{"compound": "monoclinic MgZnB4C4", "space_group": "P2/m", "method": "PBE", "density [g/cm³]": 3.203, "mean distance to the nearest neighbour [Å]": 1.729, "lattice constant a [Å]": 4.669, "lattice constant b [Å]": 2.761, "lattice constant c [Å]": 7.279, "β of the conventional cell [°]": 90.66}
{"compound": "NdCoB2", "space_group": "Pmn21", "method": "PBE", "density [g/cm³]": 7.347, "mean distance to the nearest neighbour [Å]": 2.052, "lattice constant a [Å]": 3.084, "lattice constant b [Å]": 5.330, "lattice constant c [Å]": 6.183, "mean distance from the Nd site to its 7 nearest neighbours [Å]": 2.894}
{"compound": "monoclinic MoCrO6", "space_group": "Pm", "method": "PBE+D3(BJ)", "density [g/cm³]": 3.421, "mean distance to the nearest neighbour [Å]": 1.671, "lattice constant b [Å]": 6.168, "lattice constant c [Å]": 4.937, "β of the conventional cell [°]": 113.6, "mean distance from the Mo site to its 4 nearest neighbours [Å]": 1.797}
{"compound": "cubic Cu3AgCl4", "space_group": "P-43m", "method": "r2SCAN", "density [g/cm³]": 4.377, "mean distance to the nearest neighbour [Å]": 2.361, "lattice constant a [Å]": 5.507, "mean distance from the Cl site to its 4 nearest neighbours [Å]": 2.389}
{"compound": "orthorhombic Sn2SSe", "space_group": "Pmn21", "method": "rev-vdW-DF2", "density [g/cm³]": 5.578, "mean distance to the nearest neighbour [Å]": 2.716, "lattice constant a [Å]": 4.109, "lattice constant b [Å]": 11.46, "lattice constant c [Å]": 4.406, "mean distance from the Sn site to its 3 nearest neighbours [Å]": 2.746}
{"compound": "trigonal YbSiCO", "space_group": "P3m1", "method": "PBEsol", "density [g/cm³]": 6.390, "mean distance to the nearest neighbour [Å]": 1.944, "lattice constant a [Å]": 3.440, "lattice constant c [Å]": 5.809, "mean distance from the Yb site to its 4 nearest neighbours [Å]": 2.282}
{"compound": "VFeSb", "space_group": "F-43m", "method": "r2SCAN", "remark": "doubtful: a missing or small moment may come from starting with too little spin, or none", "density [g/cm³]": 7.970, "mean distance to the nearest neighbour [Å]": 2.491, "lattice constant a [Å]": 5.754, "experiment": "a = 5.823 Å (MgAgAs type (half-Heusler))"}
{"compound": "orthorhombic TaNb3As2Sb2", "space_group": "Pmm2", "method": "PBEsol", "density [g/cm³]": 9.331, "mean distance to the nearest neighbour [Å]": 2.665, "lattice constant a [Å]": 3.548, "lattice constant b [Å]": 3.554, "lattice constant c [Å]": 12.04, "mean distance from the Sb site to its 6 nearest neighbours [Å]": 2.752}
{"compound": "orthorhombic RbPbIClBr", "space_group": "Pmmm", "method": "PBEsol", "density [g/cm³]": 4.289, "mean distance to the nearest neighbour [Å]": 3.146, "lattice constant a [Å]": 5.583, "lattice constant b [Å]": 5.883, "lattice constant c [Å]": 6.304, "mean distance from the Rb site to its 12 nearest neighbours [Å]": 4.193}
{"compound": "cubic Fe3Pb", "space_group": "Fm-3m", "method": "PBEsol", "density [g/cm³]": 11.33, "mean distance to the nearest neighbour [Å]": 2.613, "lattice constant a [Å]": 6.034, "mean distance from the Pb site to its 8 nearest neighbours [Å]": 2.613}
{"compound": "Li4VCO6", "space_group": "C2", "method": "r2SCAN", "density [g/cm³]": 2.671, "mean distance to the nearest neighbour [Å]": 1.660, "lattice constant a [Å]": 9.587, "lattice constant b [Å]": 5.338, "lattice constant c [Å]": 5.535, "β of the conventional cell [°]": 125.0}
{"compound": "CaCr2O4", "space_group": "Imma", "method": "PBEsol", "density [g/cm³]": 4.552, "mean distance to the nearest neighbour [Å]": 2.005, "lattice constant a [Å]": 6.460, "lattice constant b [Å]": 6.460, "lattice constant c [Å]": 7.275, "mean distance from the Ca site to its 4 nearest neighbours [Å]": 2.174, "experiment": "CaCr2O4 (β, Pnma): density 4.87 g/cm³"}
{"compound": "tetragonal Ge2ZrTiO6", "space_group": "P4mm", "method": "PBE", "density [g/cm³]": 4.558, "mean distance to the nearest neighbour [Å]": 1.961, "lattice constant a [Å]": 5.468, "lattice constant c [Å]": 4.634, "mean distance from the Ge site to its 12 nearest neighbours [Å]": 2.817}
{"compound": "MgTi", "space_group": "R-3m", "method": "r2SCAN", "density [g/cm³]": 3.148, "mean distance to the nearest neighbour [Å]": 2.916, "lattice constant a [Å]": 2.916, "lattice constant c [Å]": 15.51, "mean distance from the Ti site to its 12 nearest neighbours [Å]": 3.000}
{"compound": "cubic BaCoWSnO6", "space_group": "F-43m", "method": "PBEsol", "density [g/cm³]": 7.832, "mean distance to the nearest neighbour [Å]": 2.121, "lattice constant a [Å]": 7.960, "mean distance from the Co site to its 6 nearest neighbours [Å]": 2.047}
{"compound": "rhombohedral Mg3ZnGe2O8", "space_group": "R-3m", "method": "PBEsol", "density [g/cm³]": 4.772, "mean distance to the nearest neighbour [Å]": 1.878, "lattice constant a [Å]": 5.891, "lattice constant c [Å]": 14.29, "mean distance from the Ge site to its 4 nearest neighbours [Å]": 1.801}
{"compound": "zinc-blende InP", "space_group": "F-43m", "system": "+2.4% biaxial strain in the (110) plane", "method": "PBE", "density [g/cm³]": 4.454, "mean distance to the nearest neighbour [Å]": 2.591, "shortest distance from In to its first shell of neighbours [Å]": 2.591, "longest distance from In to its first shell of neighbours [Å]": 2.618, "strain normal to the (110) plane [%]": -1.421, "experiment": "unstrained InP (F-43m): density 4.787 g/cm³ (300 K)"}
{"compound": "cubic W3SiC4", "space_group": "P-43m", "method": "PBEsol", "density [g/cm³]": 10.73, "mean distance to the nearest neighbour [Å]": 1.933, "lattice constant a [Å]": 4.596, "mean distance from the W site to its 4 nearest neighbours [Å]": 2.032}
{"compound": "cubic KCu3MnS4", "space_group": "P-43m", "system": "(001) biaxial strain, ε = +0.75%", "method": "PBEsol", "density [g/cm³]": 3.724, "mean distance to the nearest neighbour [Å]": 2.300, "shortest distance from Mn to its first shell of neighbours [Å]": 2.158, "longest distance from Mn to its first shell of neighbours [Å]": 2.158, "strain normal to the (001) plane [%]": -1.212}
{"compound": "Cs2Cd2Br3F3", "space_group": "R-3m", "method": "PBEsol", "density [g/cm³]": 5.217, "mean distance to the nearest neighbour [Å]": 2.679, "lattice constant a [Å]": 7.094, "lattice constant c [Å]": 17.25, "mean distance from the F site to its 2 nearest neighbours [Å]": 2.295}
{"compound": "quaternary Heusler MnFeCoGe", "method": "PBEsol", "density [g/cm³]": 8.946, "mean distance to the nearest neighbour [Å]": 2.445, "lattice constant a [Å]": 5.645, "mean distance from the Ge site to its 8 nearest neighbours [Å]": 2.445, "experiment": "a = 5.763 Å (300 K, powder X-ray diffraction)"}
{"compound": "trigonal PdAs2O6 (palladium(II) metaarsenate)", "space_group": "P-31m", "method": "PBEsol", "density [g/cm³]": 6.175, "mean distance to the nearest neighbour [Å]": 1.896, "lattice constant a [Å]": 4.881, "lattice constant c [Å]": 4.591, "mean distance from the Pd site to its 6 nearest neighbours [Å]": 2.194, "experiment": "a = 4.817 Å (5 K, neutron powder diffraction)"}
{"compound": "cubic InPb", "space_group": "Pm-3m", "method": "PBE", "density [g/cm³]": 8.944, "mean distance to the nearest neighbour [Å]": 3.386, "lattice constant a [Å]": 3.910, "mean distance from the In site to its 8 nearest neighbours [Å]": 3.386}
{"compound": "trigonal LiMgAlF6", "space_group": "P-31c", "method": "PBE", "density [g/cm³]": 3.106, "mean distance to the nearest neighbour [Å]": 1.876, "lattice constant a [Å]": 4.901, "lattice constant c [Å]": 8.854, "mean distance from the Mg site to its 6 nearest neighbours [Å]": 2.044}